Calculated properties

[DFT-PBEsol] AlScLa2O6 (space group P4/mmm): calculated bandgap energy = 2.85 eV
[SCAN] MoNb (space group Cmmm): N(E) within ~0.2 eV of E_F = 0.600 states/eV per atom, mean Fermi speed = 7.890 10⁵ m/s
[DFT-PBEsol] ordered Mg0.2Hg0.8S (space group I-4m2), cell parameters taken from CdHg4S5: average nearest-neighbor distance = 2.531 Å, mean distance between the magnesium site and the 4 closest atoms = 2.470 Å
[DFT-PBE] Hf3Zr2S10 (space group C2/m), +1% uniaxial strain along [010] (remark: doubtful): electron band mass = 0.59 mₑ
[SevenNet-0 (machine-learned potential)] ZrAl2CaO6 (space group Imm2): formation energy = -3.10 eV atom⁻¹
[PW91] Ga3N2P (space group P63mc): N(E) within ~0.4 eV of E_F = 0.062 states/eV per atom
[rigid-ion Morse (force field)] SrBaZr2O6 (space group I-42m): cell volume per atom = 14.5 Å³/atom
[HSE06@PBE] ZrSnO3 (space group P4mm): calculated bandgap energy = 2.17 eV
[DFT-PBE] PtSi (space group P63mc): formation energy = -0.40 eV atom⁻¹ [lab value: PtSi (Pnma): formation enthalpy = -120 kJ/mol (298.15 K)]
[DFT-PBEsol] Ni2CoMn (space group Pmmm), +1% axial strain in the [001] direction: distance from Co to its farthest first-shell neighbor = 2.495 Å, avg. transverse strain ε_T = -0.239 %
[PET-OMat-S+D3(BJ) (machine-learned potential)] aluminum oxide (space group C2/m), cell parameters taken from Ga2O3 (remark: without LO-TO splitting): highest phonon wavenumber at q = 0 (without LO–TO splitting) = 711 1/cm [lab value: unstrained Al2O3 (corundum, R-3c): highest zone-centre phonon = 751 cm⁻¹ (ceramic, Raman backscattering)]
[MACE-MPA-0 (machine-learned potential)] SiSn (space group P63mc): elastic stiffness c44 = 25.17 GPa, Hill-averaged Poisson ratio = 0.322, calculated Vickers hardness (empirical relation) = 4.038 GPa, isotropic aggregate V_P = 4.783 km/s, polycrystalline transverse sound velocity = 2.451 km/s, Debye temperature Θ_D from the average sound velocity = 271.2 K
[PET-OMat-S (machine-learned potential)] Cd2AsCl (space group P-6m2): formation energy = -0.34 eV atom⁻¹
[PET-OMat-S (machine-learned potential)] La3ScAg4 (space group Im-3m) (remark: without LO-TO splitting): highest phonon wavenumber at q = 0 (without LO–TO splitting) = 119 1/cm
[DFT (LDA)] TaVO4 (space group Pmn21): N(E) within ~0.4 eV of E_F = 0.416 states/eV per atom, spin polarization P close to the Fermi level = 63.47 %, maximum spin magnetic moment on a single atom = 1.683 μ_B
[GFN1-xTB (tight binding)] CoRu7 (space group Amm2) (remark: without LO-TO splitting): highest phonon wavenumber at q = 0 (without LO–TO splitting) = 222 1/cm
[DFT-PBE] Ti2CaBaO6 (space group Pm): orientationally averaged effective hole mass (harmonic average) = 1.192 mₑ
[DFT-PBE] InGa5N6 (space group Cm), +1% biaxial strain in the (001) plane: cell volume per atom = 12.6 Å³/atom
[DFT (LDA)] AgCl (space group F-43m): isotropic shear modulus μ (Hill approximation) = 1.32 GPa, aggregate Young's modulus Y (VRH) = 3.91 GPa, elastic stiffness c11 = 49.69 GPa, elastic stiffness c12 = 48.48 GPa, elastic stiffness c44 = 2.20 GPa [lab value: AgCl (Fm-3m): Young's modulus = 20 GPa; AgCl (rocksalt, Fm-3m): shear modulus = 8.1 GPa]
[MACE-MPA-0 (machine-learned potential)] AlYScN3 (space group P3m1): isotropic shear modulus μ (Hill approximation) = 107.6 GPa, aggregate Young's modulus Y (VRH) = 269.5 GPa, elastic stiffness c11 = 333.5 GPa, elastic stiffness c12 = 127.0 GPa, elastic stiffness c13 = 81.45 GPa, elastic stiffness c33 = 382.5 GPa
[optB88-vdW] lutetium tantalate (space group P-4m2): cell volume per atom = 11.2 Å³/atom [lab value: LuTaO4 (P2/c): volume = 11.92 Å³/atom (diffraction)]
[PET-OMAD-S (machine-learned potential)] SnInLu (space group Imma): cell volume per atom = 24.6 Å³/atom
[MACE-MPA-0 (machine-learned potential)] In3Al3As3Bi2Sb (space group Cm) (remark: without LO-TO splitting): highest phonon wavenumber at q = 0 (without LO–TO splitting) = 270 1/cm
[DFT-PBEsol] ordered Hf0.5Zr0.5O2 (space group P-4m2): ε_s = 55.3 [lab value: Hf0.5Zr0.5O2 (alloy, Pca21): static permittivity = 33.66 (at 100 kHz, 12 nm ALD ferroelectric film between TiN electrodes, annealed at 500 °C, from butterfly-shaped voltage sweep, capacitance-voltage)]